Formula  Symmetry  Case  Functional  Remark  Result  experimental value
KCu2SbSe4  I-42m  -  PET-OMat-S (machine-learned potential)  -  lowest optical phonon at the zone centre (negative if imaginary) 22.75 cm⁻¹  -
GaSeCl  P21/m, No. 11  -  PET-OMat-S+D3(BJ) (machine-learned potential)  without LO-TO splitting  top optical phonon 406 cm⁻¹  -
L10 VPt  -  -  r²SCAN  -  density 14.56 g/cm³; mean distance to the nearest neighbour 2.686 Å; lattice constant a 2.686 Å; lattice constant c 3.890 Å; shortest distance from Pt to another atom 2.686 Å  a = 2.694, c = 3.88 Å (diffraction)
Ca2Rh3Pd  R-3m, No. 166  -  HSE06  -  bulk modulus 126 GPa  -
PbGeSi4  Imm2, No. 44  -  GGA-PBEsol  -  shear modulus (Hill average) 42.18 GPa; Young's modulus (Hill average) 105.7 GPa; Poisson's ratio (Hill average) 0.253; longitudinal speed of sound in a polycrystal 5.218 km/s; transverse speed of sound in a polycrystal 3.002 km/s; elastic Debye temperature 348.1 K  -
Zn3PBrI2  Pm, No. 6  -  MACE-MPA-0+D3(BJ) (machine-learned potential)  -  bulk modulus 32 GPa  -
TiRh2Si  Fmmm, No. 69  -  r2SCAN+SOC  -  volume 13.6 Å³ per atom  -
antiperovskite La3InN  Pm-3m, No. 221  -  r²SCAN  -  density of states within about 0.4 eV of the Fermi level 0.481 states/eV per atom; shear modulus (Hill average) 45.71 GPa; Young's modulus (Hill average) 112.6 GPa; elastic constant C11 134.2 GPa; elastic constant C12 37.65 GPa; elastic constant C44 44.07 GPa  -
Li2O  Fm-3m, No. 225  biaxially strained by +1.6% in the (110) plane  rigid-ion Morse (force field)  -  volume 8.4 Å³ per atom  unstrained Li2O (Fm-3m): volume 8.18 Å³/atom (diffraction)
Ta5Ru  Cmmm, No. 65  +4.5% [100] uniaxial strain  BEEF-vdW  -  volume 17.8 Å³ per atom  -
Zr2Ru  P-3m1, No. 164  in the Ta2Ru lattice  r²SCAN  -  density of states within about 0.2 eV of the Fermi level 1.032 states/eV per atom  -
ZrTiPd  P4/nmm, No. 129  biaxially strained by -0.8% in the (001) plane  rev-vdW-DF2  -  volume 17.8 Å³ per atom  -
Ga3AlSb3As  Pm, No. 6  -  r²SCAN  -  volume 27.4 Å³ per atom  -
AgAl3As2Te2  P-4m2, No. 115  +1.6% (100) biaxial strain, out-of-plane dimension fixed  PET-OMAD-S (machine-learned potential)  -  energy relative to the unstrained cell 5.406 meV/atom; mean in-plane stress, positive in tension 1.993 GPa  -
Hf3Sn  Pm-3m  on the lattice of Ti3Sn  HISS  -  lowest optical phonon at the zone centre (negative if imaginary) 163.7 cm⁻¹  -
Pt2GeSi  Cm  on the lattice of Sn2GeSi  LDA  -  density of states within about 0.2 eV of the Fermi level 0.418 states/eV per atom  -
La3Sb2S  P-3m1, No. 164  -  HISS  -  volume 31.5 Å³ per atom  -
MgAg2Cu  I4/mmm, No. 139  biaxially strained by +1.2% in the (110) plane  LDA  -  density of states within about 0.2 eV of the Fermi level 0.288 states/eV per atom; mean Fermi velocity 12.09 10⁵ m/s; energy relative to the unstrained cell 2.077 meV/atom; mean in-plane stress, positive in tension 2.014 GPa  -
Nb2CuSn  P4/mmm, No. 123  -  optPBE-vdW  doubtful  mean Fermi velocity 4.836 10⁵ m/s  -
Bi2Se5  Fdd2, No. 43  -  optB88-vdW  -  calculated band gap 0.39 eV  -
Na2LiInI4  I4/mmm, No. 139  -  HSE06  -  lowest optical phonon at the zone centre (negative if imaginary) -118.4 cm⁻¹  -
Hg2Cd3S4Se  R3m, No. 160  -  HSE06  -  calculated band gap 0.77 eV  -
Nb2S  P4/nmm  +1% uniaxial strain along [110]  LDA  -  density of states within about 0.2 eV of the Fermi level 0.641 states/eV per atom; energy relative to the unstrained cell 1.329 meV/atom; uniaxial stress, positive in tension 2.711 GPa  -
ordered CdSe0.5Te0.5  R3m, No. 160  +2% uniaxial deformation along [0001], cell otherwise fixed  HSE06  -  calculated smallest direct gap 0.951 eV  -
NaLuTe2  R-3m  -  PET-OMAD-S+D3(BJ) (machine-learned potential)  -  volume 28.0 Å³ per atom  -
CsSbTe2  R-3m, No. 166  -  GGA-PBEsol  doubtful  mean electronic relative permittivity 13.05; long-wavelength refractive index (mean over directions) 3.613  -
NaSr2LaSe4  P2/m  -1.5% biaxial strain in the (001) plane  MS1  -  calculated smallest direct gap 1.903 eV  -
TaNbSi3C5  P3m1, No. 156  -  PET-OMat-S (machine-learned potential)  -  lowest optical phonon at the zone centre (negative if imaginary) 62.96 cm⁻¹  -
CsBrF2  Pnnm, No. 58  -  PET-MAD-S 1.6 (machine-learned potential)  -  elastic Debye temperature 136.3 K  -
NaPSSe2  Immm  -  GGA-PBEsol  doubtful  mean electronic relative permittivity 6.200; long-wavelength refractive index (mean over directions) 2.490  -
TaZrCGe  P-6m2, No. 187  -  TM  -  calculated band gap 0.00 eV  -
Rb4Ta3NbO12  Im-3m  -  LDA  -  energy of formation -2.94 eV per atom  -